1. Na2NiIO6 (No. 15): PBEsol+DMFT at 600 K proportion of states on the magnetic ions at that gap's poorer edge 47 %
2. LiCuFeF6 (No. 102): r²SCAN+U calculated bandgap 0.84 eV
3. cubic Li3Bi (Fm-3m): r²SCAN+rVV10 V/N 18.6 Å³/atom
4. Cs2MnI4 (P21/m): r²SCAN+rVV10 V/N 46.1 Å³/atom
5. nickel monosilicide (NiSi) (No. 194): PBE V/N 12.9 Å³/atom; vs experimental value: NiSi (Pnma): volume = 12.15 Å³/atom (diffraction)
6. InTcO4 (I41/a): r²SCAN V/N 16.2 Å³/atom
7. Ir6PtB3 (No. 187): PBEsol net magnetic moment μ 0.00 μB/atom
8. Y2ZnGe (No. 26): r²SCAN net magnetic moment μ 0.22 μB/atom